CaSn2ZnO4 (space group I4mm) by PBE+D3(BJ) -> length of lattice vector a 5.558 Å, unit cell dimension c 9.122 Å, crystallographic density D_x 4.795 g/cm³, average nearest-neighbor distance ⟨d_NN⟩ 2.091 Å, minimum distance from Zn to its nearest neighbors 2.003 Å, maximum first-shell Zn–neighbour separation r_max 2.003 Å
magnesium telluride (space group P63mc), under uniaxial strain of +2% in the [11-20] direction by PBEsol -> static dielectric constant ε_0 8.0 [experiment: unstrained MgTe (β, wurtzite, P63mc): static permittivity = 6.1]
GaO3Y (space group I4/mcm) by PBE -> crystallographic density D_x 6.084 g/cm³, average nearest-neighbor distance ⟨d_NN⟩ 2.037 Å, length of lattice vector a 5.419 Å, unit cell dimension c 7.682 Å, mean Y-site bond distance (CN = 4) 2.347 Å
AlInN5Sc3 (space group Cm), +2.4% (100) biaxial strain by r2SCAN (remark: doubtful) -> energy difference ΔE with respect to the unstrained lattice 16.61 meV per atom
AlCo (space group C2/m) by PBEsol -> crystallographic density D_x 5.731 g/cm³, average nearest-neighbor distance ⟨d_NN⟩ 2.381 Å, length of lattice vector a 11.64 Å, lattice parameter b 3.961 Å, unit cell dimension c 6.447 Å, β (conventional cell) 123.1 deg [experiment: AlCo (Pm-3m): density = 6.04 g/cm³ (given as specific gravity)]
HgPb3Se4 (space group R-3m) by PET-MAD-S 1.6 (machine-learned potential) (remark: without LO-TO splitting) -> highest phonon wavenumber at q = 0 (without LO–TO splitting) 151 cm-1
AgLaSb2 (space group P4/nmm), -1.2% (100) biaxial strain by PBEsol (remark: doubtful) -> density of states within about 0.2 eV of the Fermi energy 0.287 states/eV per atom
rutile-type zirconium oxide by rSCAN -> theoretical direct gap E_g,dir 4.088 eV [experiment: ZrO2 (monoclinic, P21/c): smallest direct gap = 5.3 eV (electron energy loss spectroscopy)]
GeN4Sn2 (space group Pm) by HSE06@PBE -> theoretical direct gap E_g,dir 1.666 eV
CdHgSeTe (space group Pmm2) by SCAN -> theoretical band gap 0.00 eV
wurtzite aluminum antimonide by r2SCAN -> mean atomic volume 29.6 Å³/atom [experiment: AlSb (F-43m): volume = 28.86 Å³/atom (diffraction)]
KCo2In9 (space group P6/mmm) by PBEsol -> length of lattice vector a 8.703 Å, unit cell dimension c 4.173 Å, crystallographic density D_x 7.221 g/cm³, average nearest-neighbor distance ⟨d_NN⟩ 2.763 Å [experiment: a = 8.791, c = 4.236 Å (293 K, diffraction)]
In4SSeTe2 (space group P3m1), 0% unlike-species pairs, P3m1 ordering by PBE+D3(BJ) -> energy relative to the P3m1 ordering with 25% unlike pairs -1.309 meV per atom
GeHf2O8Ti (space group Pmm2), in the Hf2ZrTiO8 lattice by PBEsol -> average nearest-neighbor distance ⟨d_NN⟩ 1.985 Å, mean Ge-site bond distance (CN = 4) 1.962 Å
titanium orthosilicate (space group C2), +2% biaxial strain in (010), no Poisson relaxation by PBEsol (remark: doubtful) -> electron effective mass 2.02 m_0
TaNbMo6 (space group P4/mmm) by PET-OMat-S (machine-learned potential) -> mean atomic volume 16.7 Å³/atom
SnS2, sheet by PBE -> average in-plane Young's modulus of the sheet 65.27 N/m
CdEuO6Ti2 (space group Fm-3m), at a pressure of 12 GPa by r2SCAN -> net magnetization 0.68 μ_B/atom
CuGe2SnTe5 (space group P3m1) by optB88-vdW -> mean atomic volume 29.3 Å³/atom
CSi3 (space group R3m), under uniaxial strain of -1% in the [0001] direction by Tersoff (force field) -> lowest q = 0 optical phonon frequency ν_opt (minus sign if imaginary) 232.3 cm-1
MgCdZn2Se4 (space group Pm) by RPBE+D3 -> formation energy per atom -0.77 eV/atom
LiRuCd2 (space group Fm-3m) by RPBE (remark: doubtful) -> density of states within about 0.2 eV of the Fermi energy 0.575 states/eV per atom
O6Si2Ti (space group C222) by PBEsol -> mean atomic volume 15.7 Å³/atom
InLi2Nd (space group Fm-3m) by PBE (remark: not the ground state) -> mean atomic volume 22.2 Å³/atom